Within PBEsol+U, the (10-10) surface of trigonal silver chromium oxide Ag$_{2}$CrO$_{2}$ in P-3m1, trigonal (film thickness 7.6 Å) is found to have a total magnetic moment per atom of 0.56 Bohr magnetons per atom.
Within mBEEF, the (0 1 0) surface of tetragonal cesium silver chloride Cs$_{2}$AgCl$_{7}$ in I4/mmm, tetragonal (film thickness 15.1 Å) is found to have a computed E$_{g}$ of 1.10 eV.
Within vdW-DF3-opt2, the (110) face of BaSrZnP2 in Cmc21, orthorhombic (d_slab = 8.2 Å) (remark: doubtful: it includes the strain energy of another functional's geometry) is found to have a surface energy σ of 0.93 J m⁻².
tetragonal ordered TaW$_{0.2}$Mo$_{0.8}$ in P4/mmm, tetragonal was studied in LDA (remark: doubtful: it includes the strain energy of another functional's geometry), where its formation enthalpy equals -0.17 eV atom⁻¹.
Sn2Te3 in R-3m was studied in r²SCAN, where its DOS within ~0.4 eV of E$_{F}$ equals 0.439 states/eV per atom.
The (0 0 1) surface of tetragonal Mg$_{8}$Ga intermetallic in I4/mmm, tetragonal (film thickness 4.4 Å) was studied in GGA-PBEsol, where its DOS within ~0.2 eV of E$_{F}$ equals 0.726 states/eV per atom.
Within GGA-PBEsol, the (11-20) surface of In5P4As in R-3m (5.8 Å film) is found to have a surface energy σ of 0.85 J m⁻².
Within r²SCAN+rVV10, a neutral missing nitrogen atom (VN) (site 2 of 2) in tetragonal Zr$_{5}$C$_{2}$N$_{3}$ in I4/mmm, tetragonal (50-atom host supercell) is found to have a DOS within ~0.4 eV of E$_{F}$ of 0.273 states/eV per atom.
In experiments on SrZnO2 (Pnma), the band gap is 3.95 eV (nanostructure, optical absorption edge). The (10-10) surface of trigonal SrZnO$_{2}$ (strontium zincate) in P3$_{1}$21, trigonal (film thickness 6.5 Å) was studied in r²SCAN+D3(BJ), where its computed minimum direct energy gap equals 2.479 eV.
A neutral Sb vacancy in ZrNbSb in I4/mmm (30-atom cell) was studied in r²SCAN, where its DOS within ~0.4 eV of E$_{F}$ equals 0.603 states/eV per atom.
monoclinic W$_{2}$SnS$_{5}$Te in Cm, monoclinic was studied in rVV10, where its formation enthalpy equals -0.46 eV atom⁻¹.
Measurements on Se (gray, P3121) find a work function of 5.9 eV (listed as electronic, not thermal, work function). Within HSEsol, the (010) surface of Se in Cmcm (7.8 Å film) (remark: doubtful) is found to have a work function φ of 5.22 eV.
The (110) surface of TiV2Ru in F-43m (8.5 Å film) was studied in PET-OMAD-S (machine-learned potential), where its surface energy σ equals 2.54 J m⁻².
Within HSE, Pb substituting for Sn (next to 3 Ge and 1 Si) in Sn2Ge7Si7 in Pm (1 in 4) (remark: doubtful: it includes the strain energy of another functional's geometry) is found to have a substitution energy of 0.69 eV.
In experiments on undoped Ba2WO5 (Pnma), the band gap is 3.9 eV (powder, UV-vis diffuse reflectance). An iron-for-tungsten substitution (FeW) in orthorhombic barium tungsten oxide Ba$_{2}$WO$_{5}$ in Pnma, orthorhombic (site fraction 1/4) was studied in HSE (remark: doubtful), where its computed max. energy gap near E$_{F}$ equals 1.680 eV.
Within r²SCAN+SOC, the (1 1 0) surface of cubic V$_{3}$W intermetallic in Fm-3m, cubic (film thickness 6.4 Å) (remark: doubtful: it includes the strain energy of another functional's geometry) is found to have a surface energy σ of 2.93 J m⁻².
orthorhombic Ca$_{6}$Zn$_{5}$Ga intermetallic in Cmmm, orthorhombic was studied in HSE, where its DOS within ~0.4 eV of E$_{F}$ equals 0.496 states/eV per atom.
A sulfur-for-oxygen substitution (SO) (4-fold site) in monoclinic lanthanum scandium palladium oxide La$_{2}$ScPdO$_{6}$ in C2/m, monoclinic (site fraction 1/18) was studied in GGA-PBEsol, where its substitution energy equals 2.69 eV.
Within GGA-PBEsol, trigonal Cs$_{2}$Br$_{2}$ClF$_{3}$ in P3m1, trigonal is found to have an energy of mixing ΔE$_{mix}$ (reference states: CsBrF$_{2}$ and CsBrCl$_{2}$, both in space group P63/mmc) of 5.948 meV per atom.
Within HSE06+D3, a two-dimensional (2D) nanosheet of monoclinic ordered ZrS$_{1.75}$Se$_{0.25}$ in Cm, monoclinic (1L) is found to have a CBM depth below vacuum of 5.09 eV.
Ti substituting for Y (site 2 of 2) in CaY2ZrP4 in P2/m (1 in 8) was studied in PET-OMAD-S (machine-learned potential), where its substitution energy equals 0.85 eV.
The (010) surface of La2Cu2O5 in Pbam (20.8 Å film) was studied in GGA-PBEsol, where its DOS within ~0.2 eV of E$_{F}$ equals 0.316 states/eV per atom.
Experiment gives Mg2GeO4 (spinel, Fd-3m) an optical gap of 5.1 eV (film, spectroscopic ellipsometry). Within SCAN0, a neutral Mg vacancy (site 2 of 2) in Mg2GeO4 in R-3 (42-atom cell) is found to have a computed max. energy gap near E$_{F}$ of 5.976 eV and a computed E$_{LUMO}$ − E$_{HOMO}$ of 5.976 eV.
Within r²SCAN, the (1 1 0) surface of tetragonal TiMoSn intermetallic in I4/mmm, tetragonal (film thickness 6.7 Å) is found to have a surface energy σ of 1.67 J m⁻².